{"formula": "TaNiCuSi2", "sg": "I-4m2", "xc": "AM05", "ΔHf [eV per atom]": -0.41}
{"formula": "V₃Mo₃Pd₂", "sg": "R32, no. 155", "xc": "r²SCAN-L", "remark": "doubtful: it includes the strain energy of another functional's geometry", "ΔHf [eV per atom]": 0.00}
{"formula": "ordered GaSe₀.₅S₀.₅", "sg": "P1, no. 1", "xc": "HSE06+D3(BJ)", "ΔHf [eV per atom]": -0.75}
{"formula": "TaWGeSi3", "sg": "P4mm", "xc": "r²SCAN+SOC", "ΔHf [eV per atom]": -0.23}
{"formula": "InAl₂PAs₂", "sg": "Cm, no. 8", "xc": "DFT (PBEsol)", "ΔHf [eV per atom]": -0.38}
{"formula": "HfRuIr₆", "sg": "P4/mmm, no. 123", "xc": "OFR2", "ΔHf [eV per atom]": -0.38}
{"formula": "CaIn₂O₄", "sg": "Fd3̄m, no. 227", "xc": "r²SCAN+D3(BJ)-ATM", "remark": "doubtful: it includes the strain energy of another functional's geometry", "ΔHf [eV per atom]": -2.28}
{"formula": "MgCd₃HgTe₅", "sg": "R3m, no. 160", "xc": "optB88-vdW", "remark": "doubtful: it includes the strain energy of another functional's geometry", "ΔHf [eV per atom]": -0.44}
{"formula": "ordered CoS₀.₅Te₀.₅", "sg": "P4̄m2, no. 115", "xc": "DFT (r2SCAN)", "ΔHf [eV per atom]": -0.13}
{"formula": "L12 Pt₃Mg", "xc": "hybrid DFT (HSE06)", "ΔHf [eV per atom]": -0.68, "measured": "formation enthalpy -178 kJ/mol (powder, 298 K, solution calorimetry in tin)"}
{"formula": "GaB3As3P", "sg": "P3m1", "xc": "DFT (r2SCAN)", "ΔHf [eV per atom]": -0.06}
{"formula": "InGa2BSb3P", "sg": "Cm", "xc": "DFT (r2SCAN)", "ΔHf [eV per atom]": 0.01}
{"formula": "CaCd₃O₄", "sg": "Pmmm, no. 47", "xc": "DFT (LDA)", "remark": "doubtful: it includes the strain energy of another functional's geometry", "ΔHf [eV per atom]": -1.70}
{"formula": "SnTiO3", "sg": "P21/m", "xc": "r²SCAN+rVV10", "ΔHf [eV per atom]": -2.55}
{"formula": "SrLuPt₂Ga₂", "sg": "P3̄m1, no. 164", "xc": "DFT (r2SCAN)", "ΔHf [eV per atom]": -1.06}
{"formula": "AgIn₃As₂Se₂", "sg": "P4̄m2, no. 115", "xc": "r²SCAN+SOC", "ΔHf [eV per atom]": -0.46}